PBE0 predicts that B2 PdIn has a Debye temperature T_D of 246 K.
Measurements on Cs2NaFeCl6 (Fm-3m) find a highest zone-centre phonon of 299.7 cm⁻¹ (single crystal, 110 K, polarised Raman scattering). PBE+D3 gives double perovskite Cs2NaFeCl6 [Fm-3m] (remark: without LO-TO splitting) a highest-frequency Γ mode without LO–TO splitting of 280 cm-1.
As measured, MgMoO4 (C2/m) has a volume of 13.23 Å³/atom (293 K, diffraction). B3LYP gives beta-magnesium molybdate [No. 12] a mean atomic volume of 13.7 Å^3/atom.
Measurements on EuCdGeSe4 (Ama2) find a = 10.752, b = 10.627, c = 6.674 Å (293 K, X-ray diffraction, on the paper's own axes). r2SCAN+rVV10 gives EuCdGeSe4 [Ama2] a cell length a of 10.652 angstrom, a b-axis length of 10.514 angstrom and a length of lattice vector c of 6.694 angstrom.
Measurements on TbPO4 (I41/amd) find a = 6.942, c = 6.064 Å (diffraction). r2SCAN predicts that TbPO4 [I41/amd] has a cell length a of 6.926 angstrom and a length of lattice vector c of 6.043 angstrom.
RPBE gives Sr₅Nb₄O₁₅ [No. 165] an electronic dielectric constant of 4.76.
vdW-DF3-opt2 predicts that zinc gallium oxide spinel has a theoretical bandgap energy of 2.43 eV.
LAK gives Cs2CdGe3Se8 [P212121] an E_f of -0.75 eV/atom.